Calculated properties

Q: What does SCAN give for the (010) surface of Bi3SbSe3Te3 (Cm) (8.5 Å film)?
A: The EA is 4.16 eV.

Q: What does LDA give for a two-dimensional crystal of BiSc<sub>3</sub>Se<sub>2</sub>Te<sub>3</sub>S (remark: doubtful: it includes the strain energy of another functional's geometry)?
A: The alloy formation energy referenced to the corresponding BiSc<sub>3</sub>Se<sub>2</sub>Te<sub>4</sub> and BiSc<sub>3</sub>Se<sub>2</sub>S<sub>4</sub> sheets is -17.53 meV atom⁻¹.

Q: What does GGA-PBEsol give for K<sub>4</sub>IBr<sub>2</sub>Cl (I4/mmm, #139)?
A: The ΔE<sub>f</sub> is -1.76 eV per atom.

Task: estimate the GGA-PBEsol result for SnPbGe<sub>2</sub>Se<sub>4</sub> (Pm, #6).
Answer: electron effective mass 0.25 m_e

Task: estimate the PET-MAD-S 1.6 (machine-learned potential) result for Cs<sub>2</sub>HfS<sub>3</sub> (P2<sub>1</sub>/m, #11).
Answer: cell volume per atom 29.5 Å^3/atom

Task: estimate the GGA-PBE result for the (11-20) surface of FeSb (P63/mmc) (4.0 Å film).
Answer: N(E) within ~0.2 eV of E<sub>F</sub> 1.319 states/eV per atom, degree of spin polarisation around E<sub>F</sub> -59.59 % and highest spin magnetic moment among all atomic sites 2.082 Bohr magnetons

Q: What does HSE06@PBE give for PtPdSe<sub>4</sub>(010) (P2<sub>1</sub>/c, #14) (t<sub>film</sub> = 5.9 Å)?
A: The EA is 4.16 eV.

Q: What does GGA-PBE give for the Li<sub>Mg</sub> defect in ordered Mg<sub>0.5</sub>Zn<sub>0.5</sub>O (Cm, #8) (11.1% Li doping, -2% biaxial strain in the (10-10) plane)?
A: The a-axis lattice constant is 5.809 Å, the cell length b is 3.234 Å, the c is 5.103 Å, the mean distance between the dopant and its 4 nearest neighbours is 2.001 Å and the change in average atomic volume is -0.377 %.

Task: estimate the GGA-PBEsol result for H substituting for O (site 1 of 4) in LaYNb2O8 (C2) (12.5% H) (remark: doubtful).
Answer: cell length b 11.16 Å and c 5.066 Å

Task: estimate the GGA-PBEsol result for the Sb<sub>Al</sub><sup>0</sup> defect in InAl<sub>2</sub>Sb<sub>3</sub> (I-4m2, #119) (30-atom simulation cell, with respect to the elemental phases) (remark: doubtful).
Answer: energy of formation 1.41 eV

Q: What does GGA-PBEsol give for SnHfO<sub>4</sub>(100) (Cmmm, #65) (t<sub>film</sub> = 6.8 Å)?
A: The surface energy γ is 0.91 J/m2.

Q: What does PW91 give for gallium orthotantalate (I4<sub>1</sub>/amd, #141)?
A: The calculated band gap is 3.80 eV.
As measured, GaTaO4 (P2/c) has a band gap of 4.61 eV (powder, diffuse reflectance).

Task: estimate the GGA-PBEsol result for the (11-20) surface of NiPt (P-6m2) (9.4 Å film).
Answer: N(E) within ~0.2 eV of E<sub>F</sub> 1.611 states/eV per atom, degree of spin polarisation around E<sub>F</sub> -59.47 % and highest spin magnetic moment among all atomic sites 0.813 Bohr magnetons

Q: What does GGA-PBEsol give for the In<sub>Sn</sub> defect in stannite copper zinc tin selenide (substituted fraction x = 1/4)?
A: The substitution energy is -0.37 eV.

Task: estimate the HSE03 result for titanium disulphide(110) (I-42d, #122) (t<sub>film</sub> = 9.5 Å).
Answer: ionization potential 6.91 eV

Q: What does GGA-PBEsol give for Ge<sub>2</sub>Bi<sub>2</sub>S<sub>2</sub>Te<sub>3</sub> (Cm, #8)?
A: The ΔE<sub>f</sub> is -0.14 eV per atom.

Task: estimate the PBE0@PBE result for nitratine (NaNO3) (R-3c).
Answer: calculated largest E<sub>g</sub> near the Fermi energy 6.062 eV and calculated energy gap between occupied and unoccupied states 6.062 eV

Task: estimate the GGA-PBEsol result for the Sn<sub>Al</sub> defect in ordered In<sub>0.5</sub>Al<sub>0.5</sub>N (P3m1, #156) (+1.6% biaxial strain in the (0001) plane (indexed on the ordered cell), 1 in 9).
Answer: substitution energy 3.13 eV

Task: estimate the r2SCAN+D3(BJ)-ATM result for the P<sub>N</sub> defect (site 4 of 6) in In<sub>2</sub>GaAl<sub>3</sub>N<sub>6</sub> (P3m1, #156) (substituted fraction x = 1/18) (remark: doubtful: it includes the strain energy of another functional's geometry).
Answer: substitution energy 2.78 eV

Q: What does GGA-PBEsol give for ordered Cs<sub>0.25</sub>Rb<sub>0.75</sub>H (Pm-3m, #221)?
A: The static k value is 9.8.

Q: What does GGA-PBEsol give for delta-tungsten mononitride(11-20) (P-6m2, #187) (t<sub>film</sub> = 8.5 Å)?
A: The mean nearest-neighbor separation is 2.123 Å, the film thickness t from the outermost nuclear positions is 6.980 Å and the shortest interatomic distance is 2.086 Å.

Task: estimate the PBEsol+D3(BJ) result for bismuth selenide chloride(010) (Pnma, #62) (t<sub>film</sub> = 6.2 Å).
Answer: ionization potential 5.48 eV

Task: estimate the GGA-PBE result for Ti<sub>4</sub>CN<sub>3</sub>(110) (P4/mmm, #123) (t<sub>film</sub> = 4.3 Å).
Answer: N(E) within ~0.2 eV of E<sub>F</sub> 0.495 states/eV per atom

Q: What does LDA give for KTiZrSnO<sub>6</sub> (Cm, #8) (remark: doubtful: the average over energy may be far from the value at the Fermi level itself, and can even change the other way)?
A: The N(E) within ~0.4 eV of E<sub>F</sub> is 0.247 states/eV per atom.

Q: What does GGA-PBEsol give for a neutral Sb vacancy in AlSb (Cmc21) (under +1.2% of biaxial strain in the (11-20) plane, 32-atom cell, Al-rich) (remark: doubtful: it includes the strain energy of another functional's geometry)?
A: The energy of formation is 3.35 eV.

Task: estimate the GGA-PBEsol result for corundum-type diindium trioxide(0001) (t<sub>film</sub> = 7.3 Å).
Answer: surface energy γ 1.13 J/m2

Q: What does RPBE give for MgScGaO<sub>4</sub>(11-20) (R3m, #160) (t<sub>film</sub> = 4.9 Å)?
A: The ionization potential is 5.29 eV.

Q: What does GGA-PBE give for the Vac<sub>As</sub><sup>0</sup> defect (next to 6 Ag and 3 Ca) in CaAgAs (P31m, #157) (27-atom simulation cell, with respect to the elemental phases)?
A: The energy of formation is 2.10 eV.

Q: What does PET-MAD-S 1.6 (machine-learned potential) give for Hf<sub>2</sub>TiN<sub>2</sub> (P2/m, #10)?
A: The elastic-constant Debye temperature T<sub>D</sub> is 445.3 K.

Task: estimate the PET-OMat-S (machine-learned potential) result for RuCuAl<sub>4</sub> (I422, #97) (remark: doubtful: the cell is unstable against strain in DFT).
Answer: elastic modulus C<sub>44</sub> 42.39 GPa and ν<sub>H</sub> 0.320

Q: What does optB88-vdW give for Sc<sub>5</sub>InN<sub>6</sub> (C2/m, #12)?
A: The calculated min. direct gap is 1.271 eV.

Task: estimate the GGA-PBEsol result for a film, in (100) orientation, of Au<sub>3</sub>In (thickness ~7 Å, Co replacing the outermost Au atoms).
Answer: electron work function 4.61 eV